Within DFT (LDA), BaPtGe3 [I4mm] is found to have an average volume per atom of 21 Å³/atom. When it is measured, the volume is 21.31 Å³/atom (293 K, diffraction).
Cu2Sn2As3Sb [C2] was studied in DFT-r2SCAN, where its electronic DOS in a window of about ±0.2 eV centered on the Fermi energy equals 0.453 states/eV per atom, its G_VRH equals 15.36 GPa, its Young's modulus (Voigt–Reuss–Hill average) equals 42.66 GPa, its Poisson's ratio from the Hill-averaged bulk and shear moduli equals 0.389, its polycrystalline longitudinal sound velocity equals 3.789 km/s and its speed of sound (shear waves, polycrystal) equals 1.616 km/s.